Calculated properties

Compound & Symmetry & Case & Theory & Remark & Highest-frequency Γ mode without LO–TO splitting [cm-1] & lab value \\
\hline
rocksalt nickel oxide & - & +1.6% equibiaxial strain in (001), other strain components zero & r2SCAN meta-GGA & not the ground state; without LO-TO splitting & 283 & NiO (Fm-3m): highest zone-centre phonon 399 cm⁻¹ (at room temperature, by infrared reflectivity, on a single crystal) \\
Ga$_5$NP$_4$ & Imm2, no. 44 & - & PET-OMat-S (machine-learned potential) & without LO-TO splitting & 544 & - \\
intermetallic Ti$_3$V$_3$MoCo & R$\bar{3}$, no. 148 & - & MACE-MPA-0 (machine-learned potential) & without LO-TO splitting & 264 & - \\
nickel rhodium telluride NiRhTe & F$\bar{4}$3m, no. 216 & - & r2SCAN meta-GGA & without LO-TO splitting & 223 & - \\
intermetallic W$_2$MoNi & Fm$\bar{3}$m, no. 225 & - & PET-OMat-S (machine-learned potential) & without LO-TO splitting & 213 & - \\
lead magnesium sulfide PbMgS$_2$ & Pmmn, no. 59 & - & MACE-MPA-0 (machine-learned potential) & without LO-TO splitting & 372 & - \\
TaWV$_2$GeSi & Pm, no. 6 & - & PET-OMat-S (machine-learned potential) & without LO-TO splitting & 416 & - \\
YSb$_2$O$_4$Cl & P4/mmm, no. 123 & - & MACE-MPA-0 (machine-learned potential) & without LO-TO splitting & 533 & - \\
Mo2TiZr2N5 & R3m & - & MACE-MPA-0 (machine-learned potential) & without LO-TO splitting & 471 & - \\
nickel lead germanide Ni$_5$PbGe & P4/mmm, no. 123 & - & GGA-PBEsol & without LO-TO splitting & 302 & - \\
intermetallic IrNi$_4$CuAl$_4$ & Cm, no. 8 & - & PET-OMat-S (machine-learned potential) & without LO-TO splitting & 386 & - \\
ordered Ti$_{0.8}$Zr$_{0.2}$Fe & P4/mmm, no. 123 & - & MACE-MPA-0 (machine-learned potential) & without LO-TO splitting & 339 & - \\
Sn3SSeTe & Cm, No. 8 & - & MACE-MPA-0 (machine-learned potential) & without LO-TO splitting & 196 & - \\
VMnCoPd & Pmmm & - & GGA-PBEsol & doubtful; without LO-TO splitting & 278 & - \\
Bi$_2$Ge$_2$O$_7$ & C2/m, no. 12 & - & MACE-MPA-0 (machine-learned potential) & without LO-TO splitting & 834 & - \\
lead tantalum oxide PbTa$_7$O$_9$ & P4/mmm, no. 123 & - & HSE06 hybrid DFT & without LO-TO splitting & 600 & - \\